Simulation summary

With hybrid DFT (HSE06), we obtain for the Cs3F6Ir(010) surface (No. 12) (6.4 Å slab) a calculated E_gap of 3.14 eV. With hybrid DFT (HSE06), we obtain for the Ca2RuZn6(0001) surface (No. 164) (5.8 Å slab) a calculated E_gap of 0.00 eV. With rVV10, we obtain for a sheet of SnTe (Pnma) (2 layers) a calculated E_gap of 0.58 eV. In experiments on SnTe (ferroelectric distorted rock salt, 1 unit cell thick, Fm-3m), the band gap is 1.5 eV (few layers, film, 0.63 nm, (001) face, 4.7 K, scanning tunneling spectroscopy). With hybrid DFT (HSE06), we obtain for ScFeSi (I4/mmm) a calculated E_gap of 0.00 eV. Calculations on the GaIn2NSb2(11-20) surface (No. 156) (10.3 Å slab) with DFT (r2SCAN) (remark: doubtful: the gap is so narrow that the bands may be crossed or inverted) yield a calculated E_gap of 0.13 eV. Calculations on the B4Pr(100) surface (No. 127) (3.6 Å slab) with DFT-PBEsol yield a calculated E_gap of 0.00 eV. With hybrid DFT (HSE06), we obtain for the GaPd2Y2(101) surface (No. 127) (11.5 Å slab) a calculated E_gap of 0.00 eV. With HSE03, we obtain for In2MgSr3 (No. 10) a calculated E_gap of 0.00 eV. With hybrid DFT (HSE06), we obtain for a (10-11) film of Cl6HfRb2 (~12 Å thick ({111} of the parent cubic lattice), outermost Rb replaced by Tl) a calculated E_gap of 5.22 eV. Calculations on the Co4Mn(110) surface (No. 87) (11.6 Å slab) with HSE12 yield a calculated E_gap of 0.00 eV. With hybrid DFT (HSE06), we obtain for the CrF8Sc2(110) surface (No. 12) (5.1 Å slab) a calculated E_gap of 4.56 eV. Calculations on Mg4ScZn5 (P4/mmm) with GAM yield a calculated E_gap of 0.00 eV. Calculations on TiAu2Al (P4/mmm) with DFT (r2SCAN) yield a calculated E_gap of 0.00 eV. Calculations on a (100) film of RhSiTi (t ≈ 12 Å, outermost Ti atoms replaced with Ta) with hybrid DFT (HSE06) yield a calculated E_gap of 0.00 eV. Calculations on the (10-11) surface of TiAl (R-3m) (10.0 Å film) with HISS yield a calculated E_gap of 0.00 eV. As measured, bulk TiAl (phase not stated) has a band gap of 0 eV (metallic, no gap). Calculations on the ordered Cs0.5K0.5NaTe(10-10) surface (No. 164) (13.9 Å slab) with hybrid DFT (HSE06) yield a calculated E_gap of 1.98 eV. With HISS, we obtain for the (11-20) surface of RuNi (P3m1) (5.3 Å film) a calculated E_gap of 0.00 eV. Calculations on the HfN3VZr(010) surface (No. 44) (8.9 Å slab) with mBEEF yield a calculated E_gap of 0.00 eV. Calculations on the B2Ba2CoO6(010) surface (No. 12) (7.9 Å slab) with HISS (remark: not the ground state) yield a calculated E_gap of 5.00 eV. With hybrid DFT (HSE06), we obtain for the CrTa12(10-11) surface (No. 166) (13.8 Å slab) a calculated E_gap of 0.00 eV. Calculations on SnTiZr (No. 129) with HSE12 yield a calculated E_gap of 0.00 eV. With vdW-DF3-opt1, we obtain for the K2Pt(311) surface (No. 225) (11.3 Å slab) a calculated E_gap of 0.60 eV. With HSEsol, we obtain for La2PbI2 (R-3m) (remark: doubtful: the run may have ended in a false, metastable or unconverged electronic or spin state) a calculated E_gap of 0.54 eV. Calculations on CuSTl (No. 129) with hybrid DFT (HSE06) yield a calculated E_gap of 0.65 eV.